DFT results

Ge3 O8 Sn1 [Immm] by DFT-LDA -> cell volume per atom 9.7 Å^3/atom
layered hexagonal aluminium nitride by PET-OMat-S (machine-learned potential) -> cell volume per atom 9.9 Å^3/atom; vs experiment: AlN (P63mc): volume = 10.43 Å³/atom (diffraction)
pyrite-type ruthenia by SevenNet-0 (machine-learned potential) -> cell volume per atom 9.8 Å^3/atom; vs experiment: RuO2 (P42/mnm): volume = 10.46 Å³/atom (diffraction)
Mg1 Se3 Zn2 [P3m1] by DFT (PBEsol) -> cell volume per atom 23.6 Å^3/atom